With r2SCAN+rVV10, we obtain for terbium sesquibromide (Tb2Br3) (No. 12) a bulk modulus B of 30 GPa. With DFT (r2SCAN), we obtain for La3ErO6 (R-3) an average volume per atom of 17.3 A^3/atom. Calculations on WBe2BaN4 (No. 159) with DFT (r2SCAN) yield a shear modulus of 57 GPa and a Young's modulus E of 149 GPa. With DFT (r2SCAN), we obtain for La3Ni2Si2 (Immm) an average volume per atom of 23.1 A^3/atom. Experimentally, GeS2 (phase not stated) has a band gap of 3.4 eV. Calculations on germanium disulfide (GeS2) (No. 137) with r2SCAN+D4 yield a calculated E_g of 1.54 eV. With DFT (r2SCAN), we obtain for a (100)-oriented HgAgBa4GeSb surface (No. 123) an E_surf of 0.49 J/m². With DFT (r2SCAN), we obtain for a (101)-oriented Zr6ON2 surface (No. 58) an E_surf of 2.22 J/m². With r2SCAN+rVV10, we obtain for Mo2V2O11 (No. 1) an average volume per atom of 12.7 A^3/atom. Calculations on TlGeTa2Te2 (No. 194) with r2SCAN+rVV10 yield a heat of formation of -0.20 eV/atom. With hybrid DFT (HSE06), we obtain for RbTh2Sb3 (P-3m1) a calculated E_g of 0.64 eV. With r2SCAN+U+rVV10, we obtain for Ag2MnC2O6 (No. 148) a magnetic moment per atom of 0.00 μ_B/atom. Calculations on a (10-14)-oriented surface of bismuth orthoborate (BiBO3) (No. 167) with DFT (r2SCAN) yield an E_surf of 0.17 J/m². Calculations on CuPSe2 (No. 15) with r2SCAN+rVV10 yield an average volume per atom of 21.6 A^3/atom. Experiment gives AlBiO3 (perovskite, R3c) a density of 8.201 g/cm³ (from unit-cell volume). With DFT (r2SCAN), we obtain for AlBiO3 (No. 148) a crystal density of 6.27 g/cm³, an E_hull (compound itself excluded from the hull) of 51 meV per atom and a cohesive energy of 5.15 eV/atom. With DFT (r2SCAN), we obtain for Cs2NiC4N4 (No. 140) an average volume per atom of 21.1 A^3/atom. Calculations on Re3Ta2Si (No. 194) with DFT (r2SCAN) yield a crystal density of 16.83 g/cm³, an E_hull (compound itself excluded from the hull) of 181 meV per atom, a cohesive energy of 7.47 eV/atom and a density of states at the Fermi level of 0.88 per eV per atom. With DFT (r2SCAN), we obtain for InTi36MgSi16N18 (No. 187) a magnetic moment per atom of 0.00 μ_B/atom. With DFT (r2SCAN), we obtain for Lu3As5O12 (No. 146) a heat of formation of -2.30 eV/atom. With hybrid DFT (HSE06), we obtain for Cu2SiO3 (No. 191) an average volume per atom of 37.0 A^3/atom. Calculations on a (131)-oriented surface of indium(I) bromide (InBr) (No. 63) with r2SCAN+rVV10 yield an E_surf of 0.25 J/m². With r2SCAN+rVV10, we obtain for PdBa2GeSi2 (No. 69) a crystal density of 5.46 g/cm³, an E_hull (compound itself excluded from the hull) of 6 meV per atom, a cohesive energy of 4.45 eV/atom and a density of states at the Fermi level of 0.62 per eV per atom. Calculations on Pt2Ni11B12 (No. 12) with DFT (r2SCAN) yield an average volume per atom of 8.5 A^3/atom. With r2SCAN+rVV10, we obtain for Sn15AlCd7MoMg8As32 (No. 81) an average volume per atom of 27.3 A^3/atom. With DFT (r2SCAN), we obtain for gamma-indium monoselenide a shear modulus of 12 GPa and a Young's modulus E of 29 GPa. Calculations on a (110)-oriented Ac2Te3O12 surface (No. 15) with DFT (r2SCAN) yield an E_surf of 0.58 J/m². Experiment gives GeO2 (phase not stated) a density of 4.28 g/cm³. Experiment gives GeO2 (rutile, P42/mnm) a band gap of 4.6 eV (single crystal, spectroscopic ellipsometry). Calculations on germanium dioxide (GeO2) (No. 122) with hybrid DFT (HSE06) yield a calculated direct gap E_g^dir of 4.79 eV, a crystal density of 4.43 g/cm³ and an E_hull (compound itself excluded from the hull) of 137 meV per atom. With r2SCAN+rVV10, we obtain for Al6TlZr6C9Sb2 (No. 164) (NM calculation) an average volume per atom of 14.5 A^3/atom. With DFT (r2SCAN), we obtain for Zr2Hf2RbN5 (No. 194) a magnetic moment per atom of 0.00 μ_B/atom. Calculations on InCd5Cu2S8 (No. 111) with DFT (r2SCAN) yield a bulk modulus B of 65 GPa. Calculations on PaLuO4 (No. 141) with DFT (r2SCAN) yield a direction-averaged CLTE at room temperature (full QHA with r2SCAN) of 10.2 ×10⁻⁶ K⁻¹ and a proportion of the positive part of the thermal expansion coefficient α at room temperature cancelled by phonons with Grüneisen parameter γ < 0, from the r2SCAN functional of 0.00 %. With HSE06+D3, we obtain for silicon ditelluride (SiTe2) (No. 137) a magnetic moment per atom of 0.00 μ_B/atom. Calculations on IrRe3ZrY (No. 186) with DFT (r2SCAN) yield a heat of formation of -0.47 eV/atom.